K2Li2STe (space group P4mm); DFT (r2SCAN); average volume per atom 25.7 Å^3/atom
V4NiPd (space group Cmmm), +3% biaxial strain in the (001) plane, other dimensions held; DFT (PBEsol); D(E) averaged from about 0.2 eV below to about 0.2 eV above EF 1.137 states/eV per atom; elastic strain energy 30.23 meV atom⁻¹; mean in-plane stress (negative in compression) 11.76 GPa
In2Al2P3As (space group R3m); DFT (r2SCAN); formation enthalpy -0.51 eV/atom
ZnCuSi (space group F-43m); SCAN+rVV10; average volume per atom 14.6 Å^3/atom
NaH (space group P6_3/mmc); DFT (PBEsol) (remark: without LO-TO splitting); maximum zone-center phonon frequency (no LO-TO splitting) 962 1/cm; vs experiment: NaH (Fm-3m): highest zone-centre phonon 500.3 cm⁻¹ (powder, zone-centre TO phonon)
AlB2-type ScB2 (space group P6/mmm); OFR2; calculated energy band gap 0.00 eV; vs experiment: band gap 0 eV (a metal, no gap)
S (space group Cmcm), 2 GPa; DFT (LDA); average volume per atom 19.6 Å^3/atom; vs experiment: S (Fddd) at ambient pressure: volume 25.52 Å³/atom (diffraction)
Ba2LaNbO6 (space group R-3), (0001) in-plane biaxial strain of +0.8%; DFT (r2SCAN); strain perpendicular to the (0001) plane -0.764 %
MnNi7 (space group Fm-3m), (001)-plane biaxial strain: -2.25%, cell clamped out of plane; hybrid DFT (HSE06) (remark: doubtful: the cells may be in different spin or electronic states, so their differences needn't come from the stated change); net magnetization 1.14 μB per atom
CsK2TlCl4 (space group P2/m); DFT (PBEsol); transverse sound velocity vt of the polycrystalline aggregate 1.555 km s⁻¹; Debye characteristic temperature from elastic data 160.8 K
CuZn2Ga (space group P4/mmm); HISS (remark: without LO-TO splitting); maximum zone-center phonon frequency (no LO-TO splitting) 224 1/cm
Ba2HfTaO6 (space group P4/mmm); MACE-MPA-0 (machine-learned potential); elastic constant C44 69.00 GPa; Poisson's ratio νH in the Hill approximation 0.282; isotropic aggregate VP 5.551 km s⁻¹; transverse sound velocity vt of the polycrystalline aggregate 3.060 km s⁻¹; Debye characteristic temperature from elastic data 416.1 K
Rb2CsNbS4 (space group I-42m); SevenNet-0 (machine-learned potential) (remark: doubtful: it relaxed to a cell whose proportions differ from the given one's by over 8%); formation enthalpy -1.20 eV/atom
HfSiS4 (space group I4_1/amd); HSE03; average volume per atom 20.7 Å^3/atom
Zr2GeSiO8 (space group I-4); DFT (PBEsol); formation enthalpy -2.90 eV/atom
SrAg2Se2 (space group P-3m1); DFT (r2SCAN); electron effective mass m* 0.14 m0
Pd3PtAg2S6 (space group P-3m1); WC; average volume per atom 17.7 Å^3/atom
Ta2Pd (space group Fmmm); DFT (PBEsol); intrinsic resistivity at 300 K 17.6 μΩ-cm
Cu3TaSe3Te (space group R3m); DFT (r2SCAN); hole effective mass mh* harmonically averaged over directions 0.546 m0; highest Γ-point phonon frequency of the simulation cell 277.7 1/cm
Ti4GaO2S (space group P-6m2); DFT (PBEsol); average volume per atom 12.1 Å^3/atom
YScCu2Si2 (space group Imm2); DFT (PBEsol) (remark: doubtful: the cell and its end members may not have kept one structure); formation energy referenced to the P63/mmc phases of YCuSi and ScCuSi 25 meV atom⁻¹
Tl2HgSiSe4 (space group I-42m), [110]–[001] shear strain: +3.6%; SevenNet-0 (machine-learned potential); elastic strain energy 0.132 meV atom⁻¹; shear stress τ 0.080 GPa
Te4As3PI4 (space group P3m1), +1.6% uniaxial deformation along [1-100]; HSE06+D3(BJ); calculated smallest direct gap 1.429 eV
VSn2Se6 (space group R-3); vdW-DF-cx (remark: not the ground state; doubtful); D(E) averaged from about 0.2 eV below to about 0.2 eV above EF 0.573 states/eV per atom